Simulation summary

Task: estimate the r2SCAN result for CsTl4F5 (I-4, tetragonal).
Answer: cell volume per atom 23.2 Å³/atom

Q: What does r2SCAN+U give for CrGeO4 (Cmmm)?
A: The cell volume per atom is 9.5 Å³/atom.

Q: What does HSE06 give for FeF4 (P2_1/c, monoclinic)?
A: The cell volume per atom is 14.6 Å³/atom.

Task: estimate the HSE06 result for Cs2GeF6 (Fm-3m, cubic).
Answer: cell volume per atom 21.1 Å³/atom
As measured, it has a volume of 20.18 Å³/atom (diffraction).

Task: estimate the r2SCAN+rVV10 result for LiCrSi2O6 (C2/c).
Answer: cell volume per atom 10.1 Å³/atom
Experimentally, it has a volume of 10.15 Å³/atom (335 K, diffraction).

Q: What does HSE06 give for Na9Sm6NbO16 (P2/m, monoclinic)?
A: The cell volume per atom is 14.2 Å³/atom.

Task: estimate the r2SCAN result for Lu6FeGe2 (P-62m, hexagonal).
Answer: cell volume per atom 23.1 Å³/atom

Task: estimate the r2SCAN+rVV10 result for ThSnPo (P4/nmm).
Answer: cell volume per atom 30.9 Å³/atom

Task: estimate the rev-vdW-DF2 result for Lu4N2Se3 (C2/m, monoclinic).
Answer: cell volume per atom 21.3 Å³/atom

Task: estimate the r2SCAN+rVV10 result for CsAgMgI4 (I222, orthorhombic).
Answer: cell volume per atom 43.0 Å³/atom

Task: estimate the r2SCAN result for FeNiP (P-62m, hexagonal).
Answer: cell volume per atom 11.3 Å³/atom

Q: What does r2SCANh give for Ca2MgMoO6 (R3, rhombohedral)?
A: The cell volume per atom is 12.3 Å³/atom.